DFT results

DFT-PBEsol predicts that SiO2 (P6222) (-1.5% biaxial strain in the (11-20) plane) has a strain-induced change in total energy of 4.455 meV atom⁻¹ and an average in-plane stress (tensile positive) of -3.065 GPa.
r2SCAN+D3(BJ) gives paraelectric LiNbO3 (R-3c) a mean atomic volume of 10.5 Å^3/atom. In experiments on LiNbO3 (R-3c), the volume is 10.29 Å³/atom (diffraction).
SCAN predicts that Li2Be2AsSb (P-6m2) has an effective mass of electrons of 0.25 m_0.
DFT-PBE predicts that magnesium telluride (F-43m) (under an applied pressure of 3 GPa) has a lattice parameter a of 6.347 Å, a density ρ of 3.946 g cm⁻³ and a mean nearest-neighbour distance of 2.748 Å. Experiment gives MgTe (wurtzite, P63mc) at ambient pressure a density of 3.86 g/cm³ (calculated density). Experiment gives MgTe (zincblende, F-43m) at ambient pressure a = 6.42 Å.
DFT-PBEsol gives CsRbGe2Cl6 (P4/mmm) an enthalpy of formation of -1.38 eV atom⁻¹.
PET-MAD-S 1.6 (machine-learned potential) predicts that PtSn3P2 (P1) (-0.8% biaxial strain in the (001) plane) has a mean atomic volume of 22.8 Å^3/atom.
PW91 predicts that a nanosheet of Ge2Se3S (fixed Sn2Se3S cell) has an ionization potential of 6.38 eV.
DFT-PBEsol gives TaVN2 (P-6m2) ((0001) in-plane biaxial strain of +2%) a mean atomic volume of 9.9 Å^3/atom.
DFT-PBE predicts that MnFePt3Ni3 (P4mm) has an enthalpy of formation of -0.18 eV atom⁻¹.
DFT-PBEsol predicts that Ba3SrBi2O9 (P-3m1) has a mean atomic volume of 16.5 Å^3/atom.
DFT (LDA) predicts that WMoS3Se (P3m1) has a calculated min. direct gap of 1.681 eV.
SevenNet-0 (machine-learned potential) predicts that CoRuTa4 (P4/mmm) has a mean atomic volume of 18.4 Å^3/atom.
SevenNet-0 (machine-learned potential) gives hexagonal iron monotelluride (P63/mmc starting geometry) a mean atomic volume of 18.3 Å^3/atom. When it is measured, the volume is 17.67 Å³/atom (diffraction).
DFT-PBEsol gives La3FeAl2O9 (P4/mmm) (under an applied pressure of 12 GPa) a density of states N(E) averaged over approximately EF ± 0.4 eV of 0.173 states/eV per atom and a spin polarization ratio near the Fermi energy of -60.77 %.
DFT-r2SCAN gives alpha-lithium gallium oxide (R-3m) (+1.2% uniaxial deformation along [11-20]) a strain-induced change in total energy of 1.010 meV atom⁻¹ and an applied uniaxial stress (σ > 0 for tension) of 3.557 GPa.
DFT-PBEsol predicts that WMo5 (P2/m) has a mean atomic volume of 15.4 Å^3/atom.
HSE06@PBE predicts that Rb5AgTe3 (P-62m) (under an applied pressure of 4 GPa) has a calculated min. direct gap of 1.731 eV.
DFT-PBE gives A15 V3Ge a density ρ of 6.888 g cm⁻³, a mean nearest-neighbour distance of 2.457 Å, a lattice parameter a of 4.773 Å and a Ge-site bond length averaged over the 12 nearest neighbours of 2.668 Å. Measurements on it find a = 4.785 Å (diffraction).
RPBE gives TiSi3O8 (C2/m) a calculated band-gap energy of 1.80 eV.
DFT-PBE gives KRb3Ni2O4 (Amm2) ((001) in-plane biaxial strain of +1.2%) a lattice parameter a of 6.006 Å, a unit-cell parameter b of 6.012 Å, a unit cell dimension c of 13.00 Å, a density ρ of 3.374 g cm⁻³, a mean nearest-neighbour distance of 2.158 Å and a minimum first-shell coordination distance d_min of O of 1.697 Å.
PBE+D3 predicts that Al3PAsSb (P3m1) has an enthalpy of formation of -0.37 eV atom⁻¹.
DFT-PBEsol gives SrCaF4 (R-3m) a calculated min. direct gap of 7.091 eV.
RPBE gives ScNi5 (P6/mmm) (-0.8% uniaxial deformation along [0001]) a calculated band-gap energy of 0.00 eV.
PET-OMAD-S (machine-learned potential) predicts that Ga4PAs3 (R3m) (-1.5% uniaxial deformation along [0001]) has a mean atomic volume of 21.8 Å^3/atom.